First-principles data

According to hybrid DFT (HSE06), monoclinic diiodine hexaoxide (IO$_3$) [C2/m] has a calculated direct band gap of 3.37 eV.

At the DFT (PBEsol) level, tetragonal lithium orthothiosilicate (Li$_4$SiS$_4$) [P4$_2$/nmc] shows a calculated direct band gap of 3.70 eV.

At the hybrid DFT (HSE06) level, monoclinic LuYNCl$_3$ [P2$_1$/m] shows a calculated direct band gap of 4.13 eV and a ρ of 4.80 g/cm3.

According to DFT (PBE), tetragonal yttrium sulfide fluoride has a calculated direct band gap of 1.33 eV.

At the r2SCANh level, cubic silver tetrathiophosphate (Ag$_3$PS$_4$) [I$\bar{4}$3m] shows a calculated direct band gap of 2.49 eV, a ρ of 5.11 g/cm3 and a signed distance to the hull of all other phases (positive above) of 98 meV/atom. In the lab, Ag3PS4 (Pmn21) shows a band gap of 2.43 eV (powder, diffuse reflectance).

According to hybrid DFT (HSE06), defect chalcopyrite cadmium thioaluminate [I$\bar{4}$] has a calculated direct band gap of 3.95 eV, a ρ of 3.03 g/cm3 and a signed distance to the hull of all other phases (positive above) of -34 meV/atom. As measured, it has an optical gap of 3.94 eV (assuming a direct transition, at 85 K, from optical transmittance and reflectance, on a single crystal) and a density of 3.06 g/cm³ (thiogallate).

According to hybrid DFT (HSE06), tetragonal KInSe$_2$ [I4/mcm] has a calculated direct band gap of 2.73 eV. When KInSe2 (C2/c) is measured, the optical gap is 2.71 eV (at an unstated temperature, from a Tauc plot of absorption, on a film).

At the hybrid DFT (HSE06) level, hexagonal RbLuSe$_2$ [P6$_3$/mmc] shows a calculated direct band gap of 3.18 eV.